[r2SCAN] SnSi2O6 (space group C222) (remark: doubtful: it includes the strain energy of another functional's geometry): formation energy = -2.41 eV/atom
[PBE] Co4CdB4Pb (space group Cmmm): density = 8.854 g/cm³, mean distance to the nearest neighbour = 2.098 Å, lattice constant a = 3.003 Å, lattice constant b = 13.06 Å, lattice constant c = 5.722 Å, mean distance from the Co site to its 6 nearest neighbours = 2.124 Å
[HSE06] Cd4SSe2Te (space group P3m1), +2% biaxial strain in the (0001) plane, other dimensions held: calculated smallest direct gap = 0.674 eV
[PET-OMat-S (machine-learned potential)] intermetallic Ti2GaAl (space group Pmm2), uniaxially strained by +3% along [100]: energy relative to the unstrained cell = 5.198 meV/atom, uniaxial stress, positive in tension = 3.298 GPa
[PBE] barium zirconium titanium oxide (Ba2ZrTiO6) (space group P4/mmm), at 10 GPa: lattice constant a = 4.074 Å, lattice constant c = 8.081 Å, density = 6.312 g/cm³, mean distance to the nearest neighbour = 2.160 Å
[r2SCAN] purple gold (Al2Au): volume = 18.0 Å³/atom [measured: volume 18.00 Å³/atom (diffraction)]
[PBE] GeSi2N4 (space group Cc), -1% biaxial strain in the (001) plane: lattice constant a = 6.512 Å, lattice constant b = 9.299 Å, lattice constant c = 5.724 Å, density = 4.300 g/cm³, mean distance to the nearest neighbour = 1.755 Å, shortest distance from Ge to its first shell of neighbours = 1.825 Å
[PBEsol] ideal beta-cristobalite GeO2 (space group Fd-3m): density = 2.768 g/cm³, mean distance to the nearest neighbour = 1.721 Å, lattice constant a = 7.948 Å, mean distance from the Ge site to its 4 nearest neighbours = 1.721 Å [measured: GeO2 (amorphous): density 3.655 g/cm³ (initial bulk density of shock-wave sample)]
[r2SCAN] 1:2 ordered perovskite Nb2MgBa3O9, uniaxially strained by -1.2% along [0001]: mean transverse strain = 0.260 %
[PBE] Pt2Cu3 (space group R-3m), -1% biaxial strain in the (11-20) plane (remark: doubtful): mean in-plane stress, positive in tension = -3.202 GPa
[optB88-vdW] orthorhombic SiS2 (space group Ibam): volume = 24.3 Å³/atom [measured: volume 24.96 Å³/atom (diffraction)]
[LDA] cadmium chloride (CdCl2) (space group R-3m): elastic constant C33 = 35.22 GPa, elastic constant C44 = 9.64 GPa, Poisson's ratio (Hill average) = 0.315